Computed values

Formula & Symmetry & System & experiment & Theory & Result \\
\hline
corundum-type Ga$_2$O$_3$ & - & - & Ga2O3 (R-3c): Young's modulus = 283.4 GPa (film, (0001) face, nanoindentation); Ga2O3 (β, C2/m): shear modulus = 88 GPa (Voigt average from measured single-crystal stiffnesses) & r2SCAN+U & rigidity modulus 104 GPa; Young's modulus E 271 GPa \\
trigonal Sn$_2$Sb$_2$Te$_4$S & P$\bar{3}$m1 & - & - & r2SCAN+rVV10, without spin-orbit coupling, over all directions & average electron effective mass 0.17 m_e \\
tetragonal ordered BeGe$_{0.5}$Si$_{0.5}$As$_2$ & I$\bar{4}$ & - & - & derived from AMSET without the carriers' screening of phonons (r2SCAN's bands fitted to HSE06's, with spin-orbit coupling), and from the phonons' Boltzmann equation (r2SCAN) & figure of merit zT at 600 K and optimal electron doping, with κ$_l$ scaled from its 300 K value 0.0367 \\
Sc4GaS3 & I4/mmm & - & - & phonons alone in r2SCAN, at 300 K & mean free path of conduction electrons at 300 K with the r2SCAN meta-GGA 11.4 nm \\
monoclinic GeSbSe & C2/m & - & - & rev-vdW-DF2 & formation energy from the elements -0.06 eV atom⁻¹ \\
monoclinic Na$_2$Mn(SO$_4$)$_2$ & C2/c & - & - & Meep, on r2SCAN+U with the gap of HSE06 & WGP ER (λ = 193 nm) 0.3 dB; wire-grid polarizer transmittance at 193 nm 95 % \\
hexagonal Ni$_3$InGa$_2$ & P6/mmm & - & - & DFT-PBEsol & net magnetic moment μ 0.00 μB per atom \\
tetragonal BaNd$_2$ZnS$_5$ & I4/mcm & temperature: 300, mass of: Ba, mass: 40.0 & - & Boltzmann equation in r2SCAN, with Ba's mass set to 40 & relative coherence contribution to the lattice thermal conductivity at 300 K (BTE, r2SCAN, one element's mass changed) 17.00 %; r2SCAN BTE 4ph share of heat-carrying phonon scattering at T = 300 K with mass substitution on one element 9.0 %; mean free path Λ$_{50}$ at which the normalized cumulative κ$_{lat}$ reaches 0.5 (r²SCAN BTE, one element's mass modified, T = 300 K) 19.8 nm; κ$_{ph}$,a (300 K, r2SCAN BTE, modified mass for one atomic species) 1.60 W/(m·K); κ$_L$ along b at 300 K (r2SCAN, phonon BTE, modified mass for one element) 1.60 W/(m·K); lattice thermal conductivity along the c axis at 300 K (BTE, r2SCAN, one element's mass modified) 1.60 W/(m·K) \\
Y3Cu2Ga7 & Cmmm & - & - & DFT (r2SCAN) & cell volume per atom 18.6 Å3/atom \\
YAlGeO5 & Pbam & - & - & DFT (r2SCAN) & bulk elastic modulus 198 GPa \\
B20 CoSi & P213 & - & formation enthalpy = -100.4 kJ/mol (298 K) & DFT (r2SCAN) & formation energy from the elements -0.48 eV atom⁻¹ \\
LuNi4P2 & P42/mnm & (211) surface, no spin & - & DFT (r2SCAN) & surface energy 1.71 J/m2 \\
tetragonal Ni$_2$Si(213) & I4/mmm & without spin polarization & - & DFT (r2SCAN) & surface energy 1.73 J/m2 \\
ScCrCl6 & P-31c & - & - & r2SCAN+U+rVV10 & rigidity modulus 11 GPa; Young's modulus E 27 GPa \\
spinel ZnRh$_2$O$_4$(311) & - & - & - & r2SCAN+rVV10 & surface energy 2.12 J/m2 \\
A15 Nb$_3$Bi & - & - & - & DFT (r2SCAN) & net magnetic moment μ 0.00 μB per atom \\
orthorhombic Sc$_4$AsS$_3$ & Cmmm & - & - & DFT (r2SCAN) & bulk elastic modulus 101 GPa \\
triclinic Li$_5$Fe$_3$Sb$_2$O$_{10}$ & P1 & - & - & r2SCAN+U, with HSE06's ε∞ & highest Γ-point phonon frequency including LO–TO splitting 700 cm^-1; Δn(0) 0.774 \\
cubic Sc$_3$In & - & - & - & Meep, on r2SCAN & WGP ER (λ = 365 nm) 21.9 dB; wire-grid polarizer transmittance at 365 nm 65 % \\
monoclinic RbCrSnS$_4$ & Pm & - & - & r2SCAN+rVV10 & computed electronic band gap 1.43 eV \\
Li4TaNb3O12 & R3 & - & - & hybrid DFT (HSE06) & cell volume per atom 10.5 Å3/atom \\
orthorhombic Hf$_2$NbMn$_3$ & Amm2 & - & - & DFT (r2SCAN) & bulk elastic modulus 101 GPa \\
tetragonal NiSi$_3$P$_4$ & I$\bar{4}$2m & - & - & hybrid DFT (HSE06) & computed electronic band gap 0.90 eV \\
tetragonal Y$_3$Ge$_6$N$_{11}$ & P4bm & - & - & DD-r2SCANH with spin-orbit coupling & E$_g$^dir − E$_g$ (DD-r2SCANH) 0.12 eV \\